DFT-PBEsol run on ordered HgS0.8Se0.2 [Cm] finished: formation energy from the elements = -0.20 eV atom⁻¹
MACE-MPA-0 (machine-learned potential) run on Hg3S2Se [Immm] finished: average volume per atom = 22.8 Å³ per atom
vdW-DF-cx run on MgO [Fm-3m], +3.6% biaxial strain in the (110) plane finished: average volume per atom = 10.3 Å³ per atom; vs measured: unstrained MgO (Fm-3m): volume = 9.44 Å³/atom (diffraction)
BEEF-vdW run on Cu3BiSe4 [I-42m] finished: D(E) averaged from about 0.4 eV below to about 0.4 eV above EF = 0.654 states/eV per atom
r²SCAN+D3(BJ) run on GaS [R3m], (0001) in-plane biaxial strain of +1.5% finished: average volume per atom = 21.9 Å³ per atom; vs measured: unstrained GaS (P63/mmc): volume = 21.57 Å³/atom (diffraction)
DFT-PBEsol run on Ba2GaO4 [I4/mmm] finished: polycrystalline shear modulus in the Voigt-Reuss-Hill approximation = 39.77 GPa, Hill Young's modulus EH = 105.1 GPa, c11 = 156.1 GPa, c12 = 59.46 GPa, c13 = 73.13 GPa, c33 = 160.8 GPa
DFT-PBEsol run on HgP2 [Pna2_1] finished: frequency of the lowest Γ-point optical mode (negative values denote imaginary frequencies) = 41.73 cm-1, ε∞ (isotropic average) = 13.23, mean κ_lat (T = 300 K) = 2.897 W/m·K, κl,avg (300 K, no isotope scattering) = 2.911 W/m·K, polarization-averaged long-wavelength refractive index = 3.637
r²SCAN+SOC run on wolframite-type ScNbO4 [P2/c], +2% strain applied along the [001] axis finished: ΔE vs. the undeformed cell = 3.124 meV/atom, applied uniaxial stress (σ > 0 for tension) = 4.339 GPa
PET-MAD-S 1.6 (machine-learned potential) run on TlNaAg2Se2 [P-3m1] finished: polycrystalline shear modulus in the Voigt-Reuss-Hill approximation = 13.77 GPa, Hill Young's modulus EH = 36.58 GPa, c11 = 81.22 GPa, c12 = 45.37 GPa, c13 = 21.94 GPa, c33 = 31.35 GPa
DD-RSH-CAM run on bismuthinite (Bi2S3), +2.4% [010]/[100] shear strain finished: calculated E_gap = 2.12 eV; vs measured: unstrained Bi2S3 (orthorhombic, Pnma): band gap = 1.3 eV
r²SCAN+SOC run on V3C2Si [P6_3/mmc], in the unit cell of Ti3C2Si finished: calculated E_gap = 0.00 eV
DFT (LDA) run on Sc5Co4Ni [P4/mmm] finished: magnetization M = 0.00 μB/atom
DFT-r2SCAN run on ordered W0.5Mo0.5Si [P-6m2] finished: unit-cell parameter a = 3.128 Å, unit-cell edge length c = 6.984 Å, ρ_calc = 9.428 g/cm^3, mean nearest-neighbor separation = 2.506 Å
rVV10 run on ZrNb2ReS8 [P3m1], +1.6% biaxial strain in the (0001) plane, other dimensions held (remark: without LO-TO splitting) finished: top zone-centre optical mode = 381 cm-1
PET-MAD-S 1.6 (machine-learned potential) run on RbK2Ag3Sb2 [R-3m] finished: formation energy from the elements = -0.43 eV atom⁻¹
DFT-PBEsol run on GaAl2BSb4 [R3m] (remark: without LO-TO splitting) finished: top zone-centre optical mode = 538 cm-1
DFT-PBEsol run on Cu4SSeTe2 [P3m1], (10-10) plane strained biaxially by +3%, remaining dimensions unchanged finished: frequency of the lowest Γ-point optical mode (negative values denote imaginary frequencies) = 36.96 cm-1
MACE-MPA-0 (machine-learned potential) run on BiNbO4 [C2/c] finished: average volume per atom = 13.6 Å³ per atom; vs measured: BiNbO4 (P-1): volume = 13.55 Å³/atom (diffraction)
rVV10 run on AsSeCl [P3m1] (remark: without LO-TO splitting) finished: top zone-centre optical mode = 261 cm-1
PET-OMAD-S (machine-learned potential) run on Rb2ZrCl2I4 [C2/m], (001) in-plane biaxial strain of +0.5% finished: ΔE vs. the undeformed cell = 0.158 meV/atom, mean in-plane stress σ∥ (positive = tensile) = 0.132 GPa
HSEsol run on Sr6STeSe4 [C2/m] finished: calculated E_gap = 2.83 eV
vdW-DF3-opt2 run on HfRe [Pm-3m] finished: K0 = 217 GPa
DFT-r2SCAN run on BaAg2SiSe4 [I-42m], +1.5% biaxial strain in the (001) plane finished: average volume per atom = 26.6 Å³ per atom
AM05 run on L10 TaIr finished: elastic-constant Debye temperature TD = 333.1 K